[r2SCAN meta-GGA] TiSb3P (space group Pm, monoclinic), +2% uniaxial strain along [010]: cell length a = 6.100 Å, b = 3.333 Å, unit cell dimension c = 6.497 Å, mass density = 6.080 g/cm³, ⟨dNN⟩ = 2.659 Å, d_min(P–first shell) = 2.451 Å
[AM05] Mn3Si2 (space group R-3m): electronic density of states near the Fermi level (within about 0.2 eV) = 1.011 states/eV per atom, spin polarisation in the vicinity of the Fermi level = 51.18 %, highest spin magnetic moment among all atomic sites = 0.908 Bohr magnetons
[SG4] InGa3Sb2As2 (space group P3m1, trigonal), +1.2% uniaxial strain along [1-100]: computed energy band gap = 0.00 eV
[r2SCAN+rVV10] Mg2Y3Al (space group P-3m1, trigonal) (remark: doubtful: it includes the strain energy of another functional's geometry): ΔEf = -0.26 eV/atom
[PET-OMat-S (machine-learned potential)] RuCo5 (space group P-62m, hexagonal): ΔEf = 0.09 eV/atom
[PBEsol+DMFT] HfScRu (space group Pmmm, orthorhombic): maximum dynamically screened moment of a d shell in the paramagnetic state = 0.025 Bohr magnetons, largest unscreened (instantaneous) d-shell local moment = 1.445 Bohr magnetons, quasiparticle mass enhancement factor m*/mb = 1.024
[MACE-MPA-0 (machine-learned potential)] Ni2Cu3Au3 (space group P2/m): ΔEf = 0.07 eV/atom
[PBEsol+DMFT] Ti2Ag (space group I4/mmm): computed energy band gap = 0.00 eV
[DFT (PBEsol)] Ba2IrAu (space group R3m, rhombohedral): volume per atom = 36.7 Å³/atom
[r2SCAN+D3(BJ)] ZrSeS4 (space group P2/m, monoclinic): mass density = 3.740 g/cm³, ⟨dNN⟩ = 2.515 Å, cell length a = 5.788 Å, b = 3.618 Å, unit cell dimension c = 6.328 Å, angle between the a and c axes of the conventional cell = 90.12 °
[r2SCAN meta-GGA] Zr3Pd4Si4 (space group Immm, orthorhombic): cell length a = 3.990 Å, b = 6.781 Å, unit cell dimension c = 13.12 Å, mass density = 7.591 g/cm³, ⟨dNN⟩ = 2.537 Å
[vdW-DF-C09] HfTiSSe3 (space group Pm, monoclinic), +3% shear strain between [010] and [100]: electronic density of states near the Fermi level (within about 0.2 eV) = 0.126 states/eV per atom
[CAM-B3LYP] Sr2ZrO2Se2 (space group I4/mmm, tetragonal), on the lattice of Sr2ZrO2S2: E_onset (α = 10 μm⁻¹) = 5.592 eV, reflectance (589 nm) = 12.65 %, refractive index at a wavelength of 589 nm = 2.104, optical constant k at λ = 589 nm = 0.000, refractive index at a wavelength of 193 nm = 2.711, optical constant k at λ = 193 nm = 0.414
[PET-OMat-S (machine-learned potential)] InCrO2 (space group C2/m, monoclinic), -0.75% biaxial strain in the (010) plane: volume per atom = 13.2 Å³/atom
[DFT (PBEsol)] zirconium monotelluride (space group I41md, tetragonal): volume per atom = 23.3 Å³/atom; vs experiment: ZrTe (P-6m2): volume 23.63 Å³/atom (diffraction)
[PBEsol+SOC] CaNiO2 (space group P4/mmm, tetragonal): electronic density of states near the Fermi level (within about 0.2 eV) = 0.616 states/eV per atom, magnitude of the largest atomic orbital magnetic moment = 0.058 Bohr magnetons
[SCAN+rVV10] La2BiAs (space group P4/mmm, tetragonal), at 2 GPa: volume per atom = 31.7 Å³/atom
[rev-vdW-DF2] phosphoric anhydride (space group P63/mmc, hexagonal): effective mass of electrons = 0.50 m_0
[MACE-MPA-0 (machine-learned potential)] LaYTi2O6 (space group P4/mmm, tetragonal) (remark: without LO-TO splitting): top zone-centre optical mode = 638 cm⁻¹
[HSE06 hybrid DFT] AgAl3P2Se2 (space group P-4m2, tetragonal), on the lattice of AgAl3As2Se2 (remark: doubtful): directionally averaged hole effective mass (harmonic mean) = 0.544 m_0
[r2SCAN meta-GGA] Ru2Hf2C3 (space group C2/m, monoclinic): cell length a = 10.62 Å, b = 3.230 Å, unit cell dimension c = 5.339 Å, mass density = 11.37 g/cm³, ⟨dNN⟩ = 2.108 Å, angle between the a and c axes of the conventional cell = 108.4 °
[DFT-LDA] Cu3N (space group Pm-3m) (remark: doubtful: the gap is so narrow that the bands may be crossed or inverted): computed Eg (direct) = 0.687 eV; vs experiment: Cu3N (Pm-3m): smallest direct gap 1.77 eV (direct Tauc gap, N-rich film sputtered in N2+Ar at 3.5 Pa, surface oxidised, transmission)
[HSE06+D3(BJ)] C7H3F2As (space group P21/m): computed Eg (direct) = 3.291 eV
[PBEsol+U] CoPtF6 (space group R-3, rhombohedral): net magnetization = 0.38 μ_B/atom